At the DFT-PBEsol level, Ge4RuCo4Ni (P4/mmm) shows a V/N of 11.8 A^3/atom. According to vdW-DF, low-temperature orthorhombic lanthanum cuprate (uniaxial strain ε = -1.5% along [010]) has an average DOS within approximately ±0.4 eV of the Fermi level of 0.172 states/eV per atom. At the PBEsol+SOC level, YGa3 (I4/mmm) shows a calculated energy gap of 0.00 eV. At the DFT-HSE06 level, TaW6Co (P4/mmm) (remark: without LO-TO splitting) shows an ω_max(Γ) of 227 cm^-1. At the MS-PBEl level, Pt4Ni3Ga (I4/mmm) shows a magnetization M of 0.41 μ_B/atom. At the DFT-HSE06 level, YRh2Si2 (I4/mmm) shows a ΔH_f of -1.34 eV per atom. At the DFT-r2SCAN level, Mn3Si (trimanganese silicide) (P6_3/mmc) (remark: not the ground state) shows an average DOS within approximately ±0.2 eV of the Fermi level of 0.441 states/eV per atom, a spin polarization ratio near the Fermi energy of -2.32 % and a largest atomic spin magnetic moment of 3.239 μB. Experimentally, Mn3Si (Fm-3m) has an ordered moment of 0.19 μB (single crystal, for Mn, single-crystal neutron diffraction). At the HSEsol level, In4GaB2As7 (Imm2) shows a calculated direct band gap of 0.437 eV.